Computed values

formula & space group & case & functional & remark & result & lab value \\
\hline
Na5MnF8 & C2/m & - & PBE+U & - & lattice parameter a 11.53 angstrom; b lattice parameter 6.511 angstrom; unit-cell edge length c 6.734 angstrom; β (conventional cell) 124.0 ° & - \\
LiBiI4 & C2/m & - & r2SCAN+D3(BJ) & doubtful & directionally averaged hole effective mass (harmonic mean) 2.000 m0 & - \\
ZrSi5N8 & R-3m & - & GGA-PBE & - & bulk modulus B0 239 GPa & - \\
Mg2CdHg3O6 & R3, no. 146 & biaxially strained by +1% in the (0001) plane & CHGNet 0.3.0 (machine-learned potential) & - & atomic volume 16 Å³ per atom & - \\
Ag3AsS3 (silver orthothioarsenite) & R3c, no. 161 & - & LDA & doubtful: it includes the strain energy of another functional's geometry & formation energy -0.1 eV per atom & formation enthalpy = -121.4 kJ/mol, or -0.1797 eV/atom (powder, 298 K, EMF with solid electrolyte) \\
monoclinic Ba2BiTaO6 & - & - & GGA-PBE & - & G_VRH 45.87 GPa; VRH-averaged elastic modulus E 122.4 GPa; E − E(Fm-3m) -20.61 meV per atom; νH 0.334; longitudinal sound velocity vl (polycrystalline) 4.845 km s⁻¹ & - \\
Mg2CdWTe6 & I4/m & - & GGA-PBEsol & - & crystallographic density Dx 6.275 g cm⁻³; average nearest-neighbour interatomic distance 2.797 angstrom; lattice parameter a 7.210 angstrom; unit-cell edge length c 11.31 angstrom; shortest interatomic distance involving W 2.649 angstrom & - \\
ScTaFe4 & P-3m1 & - & GGA-PBE & - & formation energy -0.2 eV per atom & - \\
AgTlSe2 & R3m, no. 160 & - & vdW-DF-cx & doubtful: it includes the strain energy of another functional's geometry & formation energy -0.1 eV per atom & - \\
SrCaSn2O6 & Fm-3m, no. 225 & P = 2.5 GPa & GGA-PBEsol & doubtful & directionally averaged hole effective mass (harmonic mean) 0.980 m0 & - \\
Cd2STe & R-3m, no. 166 & - & GGA-PBEsol & doubtful: it includes the strain energy of another functional's geometry & formation energy -0.3 eV per atom & - \\
ReAg & Pm-3m, no. 221 & - & GGA-PBE & - & atomic volume 16 Å³ per atom & - \\
K3BaSe2I & P4/mmm, no. 123 & - & rev-vdW-DF2 & - & formation energy -1.4 eV per atom & - \\
ZnInAlO4 & Imma & +2.25% shear strain between [100] and [001] & GGA-PBE & - & me* 0.24 m0 & - \\
Sr2TiSnO6 & I4/m, no. 87 & +2% [110] uniaxial strain & GGA-PBE & - & E(ε) − E(0) 3.239 meV per atom; tension-positive uniaxial stress 4.106 GPa & - \\
ZnP3 & R-3m, no. 166 & - & PET-OMat-S (machine-learned potential) & - & atomic volume 18 Å³ per atom & - \\
MnFePd & P3m1, no. 156 & at the lattice parameters of MnFeCo & LDA & - & average nearest-neighbour interatomic distance 2.279 angstrom; mean bond length between the Pd site and its 12 nearest neighbours 2.445 angstrom & - \\
In2Ga & P-62m, no. 189 & - & r2SCAN+rVV10 & doubtful: it includes the strain energy of another functional's geometry & formation energy 0.1 eV per atom & - \\
AlNO4 & I-4 & - & LDA & - & elastic tensor component C33 69.71 GPa; elastic tensor component C44 33.99 GPa & - \\
Al2SiO5 & C2/c, no. 15 & - & r²SCAN & doubtful: it includes the strain energy of another functional's geometry & E − E(P-1) 83.33 meV per atom & - \\
Sb2OS2 (antimony oxysulfide) & - & isolated sheet & LAK & - & electron affinity (EA) 3.2 eV & - \\
WMo2VS8 & P3m1, no. 156 & +3% [11-20] uniaxial strain & PBE+D3(BJ) & - & magnetization M 0.1 μ_B/atom & - \\
SnGeSe4 & - & sheet & GGA-PBE & - & theoretical VBM–CBM gap 0.3 eV & - \\
Ge2SSe3 & P3m1, no. 156 & - & PBE+D3(BJ) & - & elastic tensor component C44 10.55 GPa & - \\
HfSnS4 & Imma, no. 74 & - & HSE & - & theoretical VBM–CBM gap 1.2 eV & - \\
TiO2 (titanium(IV) oxide) & - & isolated sheet & GGA-PBEsol & - & theoretical VBM–CBM gap 2.7 eV & - \\
GeCN2O & P2_1, no. 4 & shear strain of +1.5% between the [100] and [010] directions & HSE06@PBE & - & theoretical smallest valence-to-conduction band gap at the same k-point 5.752 eV & - \\
InNiPdSn & P3m1, no. 156 & at the lattice parameters of AgNiPdSn & GGA-PBEsol & - & electronic DOS in a window of about ±0.2 eV centered on the Fermi energy 0.592 states/eV per atom; ⟨vF⟩ 4.717 10⁵ m/s & - \\
NbWO4 & P2_1/c, no. 14 & - & GGA-PBE & - & atomic volume 11 Å³ per atom & - \\
InTe & C2/m & at 1.5 GPa & r2SCAN+D3(BJ) & - & electronic DOS in a window of about ±0.2 eV centered on the Fermi energy 0.250 states/eV per atom; ⟨vF⟩ 6.094 10⁵ m/s & - \\
Ge5Si9 & R3m & -1% biaxial strain in the (10-10) plane & PET-MAD-S 1.6 (machine-learned potential) & - & atomic volume 21 Å³ per atom & - \\
LaFe8Si5 & I4/mcm, no. 140 & - & GGA-PBE & - & lattice parameter a 7.910 angstrom; unit-cell edge length c 11.49 angstrom & - \\